VBC (space group P-6m2), -1.2% biaxial strain in the (11-20) plane by r2SCAN -> density of states within about 0.2 eV of the Fermi level 0.563 states/eV per atom, mean Fermi velocity 4.699 10⁵ m/s
MoAs (molybdenum monoarsenide) (space group No. 194) by PBE -> volume 16.4 Å³/atom
Ba2TiPbO6 (space group P4/mmm) by BLYP -> energy of formation -2.51 eV/atom
Ge4S5Se3, sheet, on the lattice of Sn4S5Se3 by MS2 (remark: doubtful) -> ionization energy 6.51 eV
Ag6InSn (space group No. 123) by PBEsol -> energy of formation -0.04 eV/atom
WSe2 (tungsten diselenide), atomically thin sheet by LDA -> ionization energy 5.35 eV
Pb2SSe, sheet by PBEsol -> computed smallest direct gap 1.238 eV
HfSnSe2Te2, sheet, +1.5% biaxial strain in its plane by PET-MAD-S 1.6 (machine-learned potential) -> energy relative to the unstrained cell 3.698 meV/atom, mean in-plane stress, positive in tension 0.864 N/m
InGaAl4P6 (space group C222) by WC -> computed band gap 1.46 eV
simple cubic germanium (space group No. 221) by SevenNet-0 (machine-learned potential) -> volume 19.5 Å³/atom; vs experimental value: Ge (Fd-3m): volume = 22.63 Å³/atom (298 K, diffraction)
Mn (space group Fm-3m), at 8 GPa by AM05 (remark: doubtful) -> density of states within about 0.2 eV of the Fermi level 1.393 states/eV per atom, mean Fermi velocity 4.254 10⁵ m/s
AlVO4 (aluminium vanadate) (space group No. 113) by PBEsol -> lowest optical phonon at the zone centre (negative if imaginary) -299.4 cm⁻¹
K2CuBiCl6 (space group No. 225) by PBE -> hole mass (harmonic mean over directions) 0.496 m_e
Cu4TiS4 (space group No. 121) by GLLB-SC -> mean electron mass 0.83 m_e
Si2CN4 (space group No. 41), +1.2% isotropic strain within the (001) plane by PW91 -> energy relative to the unstrained cell 3.914 meV/atom, mean in-plane stress, positive in tension 4.043 GPa
Y2In2AlN5 (space group No. 166), +2% isotropic strain within the (0001) plane by PBEsol -> lattice constant a 3.368 Å, lattice constant c 38.95 Å, density 6.567 g/cm³, mean distance to the nearest neighbour 2.322 Å, shortest distance from N to its first shell of neighbours 2.236 Å, longest distance from N to its first shell of neighbours 2.386 Å